With r²SCAN, we obtain for Ni₈RuRh₂ (space group C2/m) a principal EFG component V_zz at the Ru site of 1.12 ×10²¹ V/m², an EFG asymmetry parameter η at the Ru site of 0.08, a Ru quadrupolar coupling magnitude of 12.4 MHz, a highest nuclear quadrupole resonance frequency of ruthenium of 3.72 MHz, a principal EFG component V_zz at the Rh site of 0.79 ×10²¹ V/m² and an EFG asymmetry parameter η at the Rh site of 0.70.

With r²SCAN, we obtain for LuMoO₄Br (space group P1̄) an electron effective mass m_n* (density of states) of 1.9 m_e, a conduction band effective density of states N_c at 300 K of 6.7e+19 cm⁻³, an energy distance from the lowest conduction band to the next of 0.10 eV, an effective mass (holes) of 1.2 m_e, a hole density-of-states effective mass of 5.8 m_e and an effective density of states in the valence band at 300 K of 3.5e+20 cm⁻³.

With r2SCAN+U, we obtain for GdNi₂O₄ (space group Fd3̄m) a number of 5d electrons per gadolinium atom in filled states of 1.3, a DOS-weighted average of E − E_F over occupied Gd 5d states of -3.30 eV, a number of 4f electrons per gadolinium atom in filled states of 7.0, a DOS-weighted average of E − E_F over occupied Gd 4f states of -3.07 eV, a number of 3d electrons per nickel atom in filled states of 8.1 and a DOS-weighted average of E − E_F over occupied Ni 3d states of -3.09 eV.

Calculations on La₂Pt₃Ge₄Si (space group P4̄m2) with r²SCAN yield a width of the energy range where the principal components of Re ε differ in sign of 0.00 eV and an avg. Im ε_inter for λ from 800 to 2500 nm of 37.

Calculations on ZnTlSb (space group Pnma) with r2SCAN+rVV10 shifted to the HSE06 gap yield a calculated blueshift of the absorption onset from the bandgap of 0.32 eV, an E_onset (direct absorption, α = 10/μm) of 1.01 eV, an optical absorption coefficient for vertical transitions at a wavelength of 589 nm of 81 per μm and a theoretical maximum power conversion efficiency of a 0.5 μm thick solar cell from direct absorption of 6.8 %.

Calculations on ordered Cs₀.₅Li₀.₅Br (space group P4/nmm) with r2SCAN+rVV10 shifted to the HSE06 gap yield a static refractive index n(0) of 1.71, an optical permittivity ε_opt of 2.91, a n(589 nm) of 1.73, a Δn(λ → ∞) of 0.010, a refractive-index anisotropy at 589 nm of 0.011 and an Abbe number of 39.

With r²SCAN, we obtain for Rh₂NbGa (space group I4/mmm) a mean Rh Bader volume of 16.8 Å3, a mean Nb Bader volume of 12.6 Å3 and a mean Ga Bader volume of 12.6 Å3.

Calculations on cubic lithium sulfide with r²SCAN yield an elastic tensor component C11 of 88.2 GPa, an elastic tensor component C12 of 19.5 GPa and an elastic tensor component C44 of 35.9 GPa.

With r²SCAN, we obtain for SrAuIn₆ (space group P4/mmm) a number of 5d electrons per gold atom in filled states of 9.6, a DOS-weighted average of E − E_F over occupied Au 5d states of -5.28 eV, a number of 5s electrons per indium atom in filled states of 1.1, a DOS-weighted average of E − E_F over occupied In 5s states of -5.86 eV, a number of 5p electrons per indium atom in filled states of 2.2 and a DOS-weighted average of E − E_F over occupied In 5p states of -3.26 eV.

With r²SCAN, we obtain for Pd₂ZrSi (space group Cmcm) a number of 4d electrons per palladium atom in filled states of 9.2, a DOS-weighted average of E − E_F over occupied Pd 4d states of -3.99 eV, a number of 4d electrons per zirconium atom in filled states of 2.9, a DOS-weighted average of E − E_F over occupied Zr 4d states of -2.57 eV, a number of 3p electrons per silicon atom in filled states of 3.0 and a DOS-weighted average of E − E_F over occupied Si 3p states of -4.00 eV.

Calculations on CaMnIn₄S₈ (space group R3m) with r²SCAN yield a volume of 23.6 Å3/atom.

With r²SCAN, we obtain for Mn₂RhPt (space group P4/mmm) a volume of 14.2 Å3/atom.

With r²SCAN, we obtain for CrRu₄Al₃ (space group P4/mmm) a mean atoms-in-molecules (AIM) charge on Cr of 0.88 e, a mean atoms-in-molecules (AIM) charge on Ru of -1.76 e and a mean atoms-in-molecules (AIM) charge on Al of 2.06 e.

Calculations on Y₈PTe₄Se₃ (space group R3̄m) with r2SCAN+rVV10 (remark: metallic, and in good metals electrons carry most of the heat) yield a Pugh's ductility index (B/G) of 1.82, a v_l of 4.68 km/s, a shear-wave speed c_s of 2.64 km/s, a mean sound velocity v_m of 2.93 km/s, a Θ_D of 294 K and a theoretical minimum κ_L of 0.63 W/m-K.

Calculations on zirconium monobromide (ZrBr) (space group R3̄m) with r2SCAN+rVV10 yield a CIE 1976 lightness of 66, an a* coordinate in CIELAB color space of -1, a b* of -8 and a C* value in CIELAB color space of 8.

Calculations on VFe₆Al₅ (space group C2/m) with r²SCAN yield a volume of 12.2 Å3/atom.

Calculations on LaMnNi₄ (space group Cmmm) with r²SCAN yield a G-modulus of 53.1 GPa, an E-modulus of 140 GPa, a lateral contraction ratio ν of 0.32, a calculated density of 8.03 g/cm³, a B of 128 GPa and an elastic anisotropy index Aᵁ of 0.35.

Calculations on molybdenum ditelluride (MoTe₂) (space group P6̄m2) with r2SCAN+rVV10 shifted to the HSE06 gap yield a refractive index for 589 nm light polarised normal to the c axis of 5.32 and a n (E ∥ c, λ = 589 nm) of 3.89. Experimentally, MoTe2 (2H, P63/mmc) has a refractive index of 4.9 (single crystal, in the basal plane, 77 K, long-wavelength limit, n-type) and a refractive index of 3.3 (at 1550 nm, along c, spectroscopic ellipsometry).

With r²SCAN, we obtain for ScFe₂Ge₂ (space group I4/mmm) a slope of ln(magnetic moment) vs. ln(volume) of 0.63 and a B of 119 GPa.

Calculations on In(NH₃)F₃ (space group Aem2) with r2SCAN+rVV10 yield a hole density-of-states effective mass of 7.7 m_e, an effective density of states in the valence band at 300 K of 5.4e+20 cm⁻³ and an energy separation between the two highest valence bands of 0.15 eV.

Calculations on ordered Ba₀.₅Sr₀.₅Ge₂ (space group Immm) with r²SCAN yield an absorption cross section per unit volume of a small sphere in water from 400 to 700 nm of 14 μm²/μm³ and an absorption cross section per unit volume of a small sphere in water from 700 to 1350 nm of 12 μm²/μm³.

With r²SCAN, we obtain for ZrAgZn (space group C2/m) a volume of 18.1 Å3/atom.

With r²SCAN, we obtain for Sr₂NiBiN (space group P4/mmm) a density of states at the Fermi level with spin-orbit coupling of 0.35 per eV per atom.

Calculations on FeVF₆ (space group R3̄) with r2SCAN+U yield an electron mass m* in the basal (ab) plane of 3.7 m_e and a c-axis electron effective mass of 3.0 m_e.

Calculations on Ti₃GaC (space group Cmcm) with r²SCAN yield an electronic density of states at the Fermi level N(E_F) of 0.63 per eV per atom.

Calculations on CaMo₂O₄ (space group Cm) with r2SCAN+U yield an electron m* (∥ b) of 1.8 m_e and an effective electron mass in the a direction of 39 m_e.

With r²SCAN, we obtain for Y₂Au₆Si₃ (space group P6̄2m) a number of 4d electrons per yttrium atom in filled states of 2.1, a DOS-weighted average of E − E_F over occupied Y 4d states of -3.06 eV, a number of 5d electrons per gold atom in filled states of 9.6, a DOS-weighted average of E − E_F over occupied Au 5d states of -5.43 eV, a number of 3p electrons per silicon atom in filled states of 3.2 and a DOS-weighted average of E − E_F over occupied Si 3p states of -4.13 eV.

Calculations on BaSr₂In₂Sb₄ (space group C2/m) with r2SCAN+rVV10 yield a wavelength of the reflectance dip of 670 nm and a R at the reflectance dip of 41 %.

With r²SCAN, we obtain for CoNi₂Sb₆ (space group P3̄1m) a mean atoms-in-molecules (AIM) charge on Co of -0.21 e, a mean atoms-in-molecules (AIM) charge on Ni of -0.36 e and a mean atoms-in-molecules (AIM) charge on Sb of 0.15 e.

Calculations on Ir₂AgSn₄ (space group R3̄m) with r²SCAN yield a calculated energy band gap of 0.00 eV.

With r²SCAN, we obtain for Fe₄NiGa₂ (space group R3̄m) a bulk modulus of 160 GPa.

With r²SCAN, we obtain for ScIn₂F₆ (space group P1̄) a bulk modulus of 37 GPa.